Within optB88-vdW, Zr₆CrAs₂ (space group P6̄2m, hexagonal) is found to have a D(E) averaged from about 0.2 eV below to about 0.2 eV above EF of 0.869 states/eV per atom.
Within r2SCAN, InGa5Al2P2As6 (space group Fmm2) (-4.5% biaxial strain in the (001) plane, other dimensions held) is found to have an avg. NN distance rNN of 2.367 Å, a minimum first-shell coordination distance d_min of Ga of 2.328 Å and a maximum distance from Ga to its first-shell neighbors of 2.382 Å.
Within HSE06, VNi2Si2 (space group I4/mmm) (remark: doubtful: it includes the strain energy of another functional's geometry) is found to have a formation energy per atom of -0.50 eV/atom.
Within r2SCAN, Ti₃Sn (space group Pm3̄m, cubic) (under biaxial strain of -1.6% in the (001) plane) is found to have a calculated energy gap of 0.00 eV.
YZrNO₂ (space group I2₁2₁2₁, orthorhombic) (at a pressure of 4 GPa) was studied in SevenNet-0 (machine-learned potential), where its volume per atom equals 13.4 Å³/atom.
BaBe₂CdB₂O₆F₂ (space group P3̄, trigonal) was studied in r2SCAN, where its electron band mass equals 0.64 mₑ.
C₄H₁₀F₄SiS₂ (space group P2₁/c, monoclinic) was studied in r2SCAN+rVV10+SOC, where its calculated direct band gap equals 5.570 eV.
Nb₂Co₅NiAl₄ (space group I4/mmm, tetragonal) was studied in r2SCAN+rVV10, where its D(E) averaged from about 0.4 eV below to about 0.4 eV above EF equals 0.504 states/eV per atom.
HfV₂Se₆ (space group C2/m, monoclinic) was studied in optPBE-vdW, where its formation energy per atom equals -0.89 eV/atom.
CH₈N₄O₄S (space group P1̄, triclinic) was studied in optB88-vdW (remark: doubtful), where its electron band mass equals 5.98 mₑ.
Mn₂Co₂Pd₂GaAl (space group P4̄m2, tetragonal) was studied in PET-OMat-S (machine-learned potential), where its formation energy per atom equals -0.37 eV/atom.
UCo₂Si₂ (space group Fmmm, orthorhombic) was studied in PBEsol+SOC, where its net spin moment equals 0.00 μB per atom.
Al₂InGa₅As₇Sb (space group Pm, monoclinic) (uniaxially strained by +1% along [001]) was studied in r2SCAN, where its volume per atom equals 24.4 Å³/atom.
Within PBEsol, IrGa (space group P6₃/mmc, hexagonal) is found to have a volume per atom of 15.8 Å³/atom. Experiment gives IrGa (Pm-3m) a volume of 13.55 Å³/atom (diffraction).
Within r2SCAN, Sr₂Ca₂Sb₂S (space group I4/mmm, tetragonal) is found to have a formation energy per atom of -1.57 eV/atom.
Within PBEsol, YbNiIn2 (space group Cmcm) is found to have a volume per atom of 20.2 Å³/atom. Experiment gives YbNiIn2 (Cmcm) a volume of 21.08 Å³/atom (diffraction).
LaY3Si4 (space group Cm) (Cm order with 44% unlike pairs) was studied in r2SCAN, where its D(E) averaged from about 0.4 eV below to about 0.4 eV above EF equals 0.572 states/eV per atom and its E_rel (reference: Amm2 ordering, 39% unlike pairs) equals -8.044 meV atom⁻¹.
Within r2SCAN, Hf3Au5 (space group P4/mmm) is found to have a density of 17.02 g/cm^3, an avg. NN distance rNN of 2.884 Å, a cell parameter a of 3.516 Å, a lattice constant c of 12.00 Å and a Hf-site bond length averaged over the 10 nearest neighbours of 2.932 Å.
V₃NbFe₂ (space group P4/mmm, tetragonal) was studied in r2SCAN (remark: doubtful), where its net spin moment equals 0.06 μB per atom.
Within evGW@r2SCAN, Al3NO7 (space group R3m) is found to have a calculated direct band gap of 7.174 eV.
anatase-type SnO2 (space group I41/amd) (on the lattice of ZrO2) was studied in PBEsol, where its avg. NN distance rNN equals 2.073 Å and its Sn-site bond length averaged over the 6 nearest neighbours equals 2.089 Å.
MgMnAu2 (space group Fm-3m) was studied in TM, where its volume per atom equals 16.4 Å³/atom.
Within RPA@r2SCAN, WPt₃ (space group P4/mmm, tetragonal) is found to have a formation energy per atom of -0.23 eV/atom.
Within PBEsol, Cu3SbSe4 (space group I-42m) (-1% uniaxial strain along [001]) is found to have a D(E) averaged from about 0.2 eV below to about 0.2 eV above EF of 0.328 states/eV per atom, an E_strain of 0.348 meV atom⁻¹ and a stress along the uniaxial loading direction (positive for tension) of -0.379 GPa.
Within rev-vdW-DF2, PdO₂F₂ (space group P1̄, triclinic) (under biaxial strain of +2.4% in the (100) plane, other dimensions fixed) (remark: doubtful) is found to have a direction-averaged hole mass mh (harmonic mean) of 3.315 mₑ.
high-temperature V3O5 (space group C2/c) (at 7.5 GPa) was studied in PBEsol, where its D(E) averaged from about 0.4 eV below to about 0.4 eV above EF equals 0.654 states/eV per atom, its spin polarisation in the vicinity of the Fermi level equals 67.23 % and its highest spin magnetic moment among all atomic sites equals 1.517 μ_B. Experimentally, V3O5 (P2/c) at ambient pressure has an ordered moment of 1.05 μB (for V, 1.5 K, neutron powder diffraction).
Within PBEsol, V₂O₅ (space group C2/c, monoclinic) (fixed Ta₂O₅ cell) is found to have an electron band mass of 1.98 mₑ.
Within r2SCAN+rVV10, W₂Pt₂S₃Se₅ (space group Pm, monoclinic) is found to have a D(E) averaged from about 0.4 eV below to about 0.4 eV above EF of 0.196 states/eV per atom.
Within LDA, Y₄AsP₂Se (space group P2/m, monoclinic) is found to have a volume per atom of 22.0 Å³/atom.
Within HISS, chalcopyrite-type ZnSnSb₂ is found to have a calculated energy gap of 0.91 eV. Experiment gives it a band gap of 0.4 eV.
Within r2SCAN, Cu2PtNiAl4 (space group Imma) is found to have a formation energy per atom of -0.56 eV/atom.
Zr₃Si₅C₈ (space group P3m1, trigonal) was studied in HSE06, where its calculated energy gap equals 1.42 eV.